Experimentally, Ni3Ga (Pm-3m) has a saturation moment per atom of 0.122 μB (doped with 1 at.% Fe; printed per Fe atom, magnetization). DFT-r2SCAN predicts that γ′-Ni3Ga has a net magnetic moment μ of 0.24 μB/atom. DFT-PBEsol predicts that Sr4PtPd (space group C2/m) has a Debye temperature derived from elastic moduli of 123.9 K. DFT-r2SCAN gives B2 Ge1 Mg1 O6 (space group R-3) (+4.5% equibiaxial strain in (11-20)) an ε_s of 10.1. vdW-DF3-opt1 predicts that As1 K2 Nb1 O6 (space group Fm-3m) has a cell volume per atom of 11.4 Å³/atom. DFT-PBEsol gives Be2 S3 Se2 Zn3 (space group R3m) a Debye temperature derived from elastic moduli of 382.3 K. DFT-PBEsol predicts that PtZn2Al (space group P63/mmc) has a lowest ω_opt(Γ) (< 0 if imaginary) of 50.96 1/cm, a basal-plane ρ_e-ph at 300 K of 7.660 micro-ohm cm, a c-axis electron-phonon resistivity at 300 K of 17.53 micro-ohm cm, a λ_ep of 0.312 and an electronic mean free path at T = 300 K of 14.69 nm. MACE-MPA-0 (machine-learned potential) gives NbMnAl2 (space group Imm2) an ω_max(Γ) of the simulation cell of 382.7 1/cm. DFT-r2SCAN gives La2Co2RhNi (space group C2/m) (remark: doubtful: it relaxed to a cell whose proportions differ from the given one's by over 8%) a ΔE_f of -0.24 eV per atom. WC predicts that Hf1 Pt1 Ru1 Sc1 (space group F-43m) has a N(E) within ~0.2 eV of E_F of 0.724 states/eV per atom and an average Fermi velocity of 4.688 10⁵ m/s. Experimentally, unstrained CdS (P63mc) has a band gap of 2.5 eV. DFT-HSE06 gives hexagonal cadmium sulfide (under uniaxial strain of -1% in the [11-20] direction) a calculated band gap of 1.97 eV. PBEsol+SOC predicts that Fe2Zn3 (space group P-3m1) has a N(E) within ~0.2 eV of E_F of 0.749 states/eV per atom, a largest atomic spin magnetic moment of 2.155 μB and a magnitude of the largest atomic orbital magnetic moment of 0.066 μB. DSH predicts that Fr1 Hg1 Li1 Se1 Te1 (space group C2221) has a calculated E_g^dir of 1.994 eV. DFT-PBEsol gives Ga2 O3 S3 Si2 (space group P1) an ε_s of 12.0. DFT-PBEsol gives I4 In1 K2 Na1 (space group P2/m) an electron effective mass of 0.48 m_e. PET-OMat-S (machine-learned potential) gives Al3 Co4 La1 (space group R-3m) a G_H of 33.33 GPa, an aggregate Young's modulus Y (VRH) of 90.31 GPa, a C11 of 200.7 GPa, a C12 of 94.56 GPa, a C13 of 57.60 GPa and a C33 of 139.6 GPa. Experiment gives NbS (P63/mmc) a volume of 15.42 Å³/atom (diffraction). DFT-r2SCAN gives NiAs-type niobium monosulfide (space group P63/mmc) (starting model isostructural with NiAs) a cell volume per atom of 15.6 Å³/atom. HISS+SOC predicts that Al1 Bi3 Ga2 H3 Rb3 (space group R3) (remark: doubtful: the gap is so narrow that the bands may be inverted) has a reciprocal of the direction-averaged inverse hole effective mass of 0.040 m_e. DFT-PBEsol gives C1 Mo1 Ti1 (space group Cm) a lowest ω_opt(Γ) (< 0 if imaginary) of 160.0 1/cm, a λ_ep of 0.328 and an electronic mean free path at T = 300 K of 3.801 nm. DFT-HSE06 gives MoNi2Ga (space group P4/mmm) (on the lattice of MoNi2Al) a calculated band gap of 0.00 eV. DFT-PBEsol gives La2 N1 O3 Pt2 (space group Fmmm) a cell volume per atom of 14.2 Å³/atom. DD-r2SCANH predicts that Hg2 Mg1 S2 Te2 Zn1 (space group Fmm2) has a calculated band gap of 1.12 eV. LDA (VWN) predicts that europium oxychloride (space group R-3m) has a N(E) within ~0.2 eV of E_F of 2.011 states/eV per atom, a spin polarization near the Fermi level of 100 % and a largest atomic spin magnetic moment of 6.105 μB. DFT-r2SCAN gives Au1 Ca2 Pt1 (space group Fm-3m) a cell volume per atom of 22.2 Å³/atom. SOGGA11 gives Pt2 Sc1 Si2 (space group C2/m) a cell volume per atom of 16.8 Å³/atom. PBEsol+D3 predicts that BeZn2Te3 (space group P3m1) has a calculated E_g^dir of 1.679 eV. DFT-PBEsol predicts that Hf4AuGaN2 (space group P-6m2) has a lowest ω_opt(Γ) (< 0 if imaginary) of 52.01 1/cm, a basal-plane ρ_e-ph at 300 K of 22.86 micro-ohm cm, a c-axis electron-phonon resistivity at 300 K of 72.53 micro-ohm cm, a λ_ep of 0.355 and an electronic mean free path at T = 300 K of 7.081 nm. DFT (LDA) gives Hg3Zn3S5Se (space group P3m1) (remark: doubtful: the gap is so narrow that the bands may be crossed or inverted) a calculated band gap of 0.12 eV. DFT-HSE06 predicts that Cd1 Hg1 Mg1 Te3 (space group P-4m2) has a calculated band gap of 1.38 eV. DFT (LDA) predicts that As2 S1 Se2 (space group R-3m) has a lowest ω_opt(Γ) (< 0 if imaginary) of 67.36 1/cm. DFT-PBEsol predicts that C16 Zr2Ni (space group I4/mcm) (+2.25% uniaxial strain along [110], other dimensions held) (remark: without LO-TO splitting) has a highest phonon wavenumber at q = 0 (without LO–TO splitting) of 218 1/cm. HISS gives Sc4 Zr1 (space group I4/m) (remark: without LO-TO splitting) a highest phonon wavenumber at q = 0 (without LO–TO splitting) of 228 1/cm. DFT-r2SCAN predicts that Ba1 Cu1 Fe1 O5 Y1 (space group P4mm) (remark: not the ground state) has a N(E) within ~0.2 eV of E_F of 0.110 states/eV per atom, a spin polarization near the Fermi level of 32.30 % and a largest atomic spin magnetic moment of 3.779 μB.